First-principles data

crystal  symmetry  case  method  remark  result  measured
VPtGe  #11  under biaxial strain of +3% in the (100) plane  HSE06 hybrid DFT  -  density of electronic states g(E) within roughly 0.2 eV on either side of the Fermi level 0.369 states/eV per atom; strain energy per atom 21.49 meV per atom; mean in-plane stress σ_∥ (positive = tensile) 7.455 GPa  -
AlAs  #129  -  rVV10  without LO-TO splitting  maximum zone-center phonon frequency (no LO-TO splitting) 377 cm⁻¹  AlAs (zinc blende, F-43m): highest zone-centre phonon 363 cm⁻¹ (Raman)
BaPb₃Sb₂O  #107  -  DFT-LDA  -  volume per atom 28.2 Å^3/atom  -
Mg₂C₃  #12  +3.6% [001] uniaxial strain  r²SCAN+D4  -  strain energy per atom 3.506 meV per atom; uniaxial stress (+ tensile, − compressive) 2.950 GPa  -